First-principles data

Within PBE+SOC, Cu3Au-type AuAg<sub>3</sub> (on the lattice of MgAg3) is found to have an electronic DOS in a window of about ±0.2 eV centered on the Fermi energy of 0.278 states/eV per atom. Within optB88-vdW, zinc-blende aluminum arsenide (F-43m) is found to have a formation energy per atom of -0.62 eV/atom. As measured, it has a formation enthalpy of -27.8 kcal/mol (298 K). Within DFT-PBEsol, YInN<sub>2</sub> (P4/mmm) (-2% biaxial strain in the (001) plane) is found to have a lattice parameter a of 3.305 angstrom, a c of 4.837 angstrom, a density ρ of 7.285 g/cm^3, a nearest-neighbor distance averaged over all atoms of 2.337 angstrom, a shortest N nearest-neighbour distance of 2.337 angstrom and a longest N bond length in the first coordination shell of 2.418 angstrom. ZrVCu<sub>6</sub> (Pmm2) was studied in DFT-PBE, where its electronic DOS in a window of about ±0.2 eV centered on the Fermi energy equals 0.577 states/eV per atom. ordered Ba<sub>0.5</sub>Sr<sub>0.5</sub>RuO<sub>3</sub> (Amm2) (+1% uniaxial strain along [001], other dimensions held) was studied in DFT-PBEsol, where its electronic DOS in a window of about ±0.2 eV centered on the Fermi energy equals 0.655 states/eV per atom, its E<sub>strain</sub> equals 0.734 meV per atom and its uniaxial normal stress (compression negative) equals 2.181 GPa. Within PET-OMAD-S+D3(BJ) (machine-learned potential), Cs2Sn2Cl3Br3 (P4mm) (+0.8% biaxial strain in the (110) plane) is found to have a volume of 34.7 Å³ per atom. Ga<sub>2</sub>AlN<sub>3</sub> (P3m1) (+1.5% biaxial strain in the (0001) plane, other dimensions held) was studied in HSE06@PBE, where its calculated E<sub>gap</sub> equals 3.50 eV. Experiment gives Ga2AlN3 (alloy, P63mc) a band gap of 4.09 eV (film, photoluminescence peak). Ag<sub>5</sub>As (R32) was studied in DFT-PBE (remark: doubtful: it includes the strain energy of another functional's geometry), where its formation energy per atom equals 0.08 eV/atom. Within DFT (LDA), Ge<sub>2</sub>SiN<sub>4</sub> (Pm) is found to have a volume of 11.5 Å³ per atom. Within SCAN, Na<sub>3</sub>AuO (Pm-3m) is found to have a volume of 18.6 Å³ per atom. Within PBE+U, ordered Hf<sub>0.25</sub>Zr<sub>0.5</sub>Ti<sub>0.25</sub>S<sub>2</sub> (Pmm2) is found to have a largest atomic spin magnetic moment of 0.296 μB. PdCd<sub>3</sub> (Pm-3m) (on the lattice of PdAu3) was studied in DFT (LDA), where its calculated E<sub>gap</sub> equals 0.00 eV. CaAl<sub>2</sub> (I4/mmm) was studied in DFT-PBEsol, where its density ρ equals 2.404 g/cm^3, its nearest-neighbor distance averaged over all atoms equals 2.917 angstrom, its lattice parameter a equals 3.330 angstrom, its c equals 11.71 angstrom and its Al-site bond length averaged over the 13 nearest neighbours equals 3.148 angstrom. In experiments on CaAl2 (Fd-3m), the density is 2.405 g/cm³ (X-ray density). Pt<sub>6</sub>GaSb (P4/mmm) was studied in DFT-r2SCAN, where its formation energy per atom equals -0.33 eV/atom. Ge<sub>5</sub>Si<sub>7</sub> (Cm) was studied in MACE-MPA-0 (machine-learned potential), where its B<sub>0</sub> equals 79 GPa. NaPb<sub>2</sub>O<sub>6</sub>I (Fm-3m) was studied in DFT-PBEsol (remark: doubtful), where its hole effective mass m<sub>h</sub>* harmonically averaged over directions equals 1.826 mₑ.